{"formula": "BeAg2TiS4", "sg": "I-42m, #121", "xc": "SevenNet-l3i5 (machine-learned potential)", "formation energy per atom [eV/atom]": -0.72}
{"formula": "Rb2ZrClI3Br2", "sg": "Cm, #8", "xc": "B3PW91", "computed band gap [eV]": 3.39}
{"formula": "AlAsO4 (aluminium arsenate)", "sg": "Cmmm, #65", "xc": "LAK", "formation energy per atom [eV/atom]": -2.23, "lab value": "AlAsO4 (P3121): formation enthalpy = -1431.1 kJ/mol (298.15 K)"}
{"formula": "Ta8Al", "sg": "I4/mmm, #139", "xc": "HSE06", "average volume per atom [Å3/atom]": 17.9}
{"formula": "CaLaAuCu", "sg": "P3m1, #156", "xc": "HSE06", "computed band gap [eV]": 0.00}
{"formula": "BaPdGa3", "sg": "I4mm, #107", "xc": "MACE-MPA-0 (machine-learned potential)", "bulk modulus K [GPa]": 48}
{"formula": "NaSe", "sg": "R3m", "xc": "PBEsol", "lowest q = 0 optical phonon frequency ν_opt (minus sign if imaginary) [cm^-1]": 78.08}
{"formula": "SrCd3S4", "sg": "P4/mmm, #123", "case": "with the lattice vectors of SrCa3S4", "xc": "HSE06", "computed band gap [eV]": 1.03}
{"formula": "TaRu3", "sg": "P63/mmc, #194", "xc": "PBEsol", "remark": "without LO-TO splitting", "highest Γ-point phonon frequency [cm^-1]": 232}
{"formula": "Cs2O8IBr", "sg": "I-4m2, #119", "case": "under biaxial strain of +0.5% in the (001) plane", "xc": "r2SCAN", "strain-induced change in total energy [meV atom⁻¹]": 0.098, "mean biaxial stress (tension positive) [GPa]": 0.158}
{"formula": "InAl4As3P2", "sg": "Imm2, #44", "xc": "r2SCAN", "formation energy per atom [eV/atom]": -0.61}
{"formula": "Hf2Si (dihafnium silicide)", "sg": "I4/mcm, #140", "case": "under biaxial strain of -1.2% in the (001) plane", "xc": "HSE06", "average volume per atom [Å3/atom]": 18.4}
{"formula": "B1 indium(III) nitride", "case": "uniaxial strain ∥ [111]: -1%", "xc": "r2SCAN", "average volume per atom [Å3/atom]": 12.5, "lab value": "unstrained InN (P63mc): volume = 15.39 Å³/atom (diffraction)"}
{"formula": "Ra3Sr3S2O4", "sg": "P-1, #2", "xc": "PET-MAD-S 1.6+D3(BJ) (machine-learned potential)", "shear modulus (VRH average) [GPa]": 21.29, "modulus of elasticity (Hill average) [GPa]": 54.01, "maximum phonon frequency at Γ (simulation cell) [cm^-1]": 410.8, "VRH Poisson's ratio": 0.268, "longitudinal wave velocity of the polycrystalline aggregate [km/s]": 3.410, "polycrystalline shear wave velocity [km/s]": 1.919}
{"formula": "ScSb3Se4TeS", "sg": "Pm, #6", "xc": "r2SCAN-L", "me* [m0]": 0.48}
{"formula": "Mg2ZnCdTe4", "sg": "Pm, #6", "case": "+2.4% biaxial strain parallel to (001), zero out-of-plane strain", "xc": "PBEsol", "remark": "doubtful", "static dielectric constant": 10.1}
{"formula": "Zn4Sb2IBr", "sg": "I-4, #82", "xc": "r2SCAN", "lowest q = 0 optical phonon frequency ν_opt (minus sign if imaginary) [cm^-1]": 23.72, "average high-frequency dielectric constant": 7.464, "long-wavelength index of refraction (isotropic average)": 2.732}
{"formula": "Ba3PtO4", "sg": "I4/mmm, #139", "case": "under biaxial strain of -1% in the (001) plane", "xc": "HSE06", "computed band gap [eV]": 2.86}
{"formula": "Mg4Ag3In", "sg": "P4/mmm, #123", "xc": "PET-OMAD-S (machine-learned potential)", "bulk modulus K [GPa]": 61}
{"formula": "K4PdPtS4", "sg": "Cm, #8", "xc": "PBEsol", "shear modulus (VRH average) [GPa]": 15.13, "modulus of elasticity (Hill average) [GPa]": 39.95, "maximum phonon frequency at Γ (simulation cell) [cm^-1]": 352.2, "energy relative to the composition-weighted average of K2PtS2 and K2PdS2 in their Cmc21 forms [meV atom⁻¹]": 0.024, "VRH Poisson's ratio": 0.320, "longitudinal wave velocity of the polycrystalline aggregate [km/s]": 3.782}
{"formula": "CsRbO2", "sg": "Imm2", "xc": "r2SCAN", "me* [m0]": 0.61}
{"formula": "SrCaNBr", "sg": "P-3m1, #164", "xc": "PBEsol", "bulk modulus K [GPa]": 55}
{"formula": "RbCo2P2", "sg": "I4/mmm", "xc": "BLYP", "computed band gap [eV]": 0.00}
{"formula": "FeAlGe", "sg": "P4/nmm", "xc": "vdW-DF3-opt1", "average volume per atom [Å3/atom]": 14.1}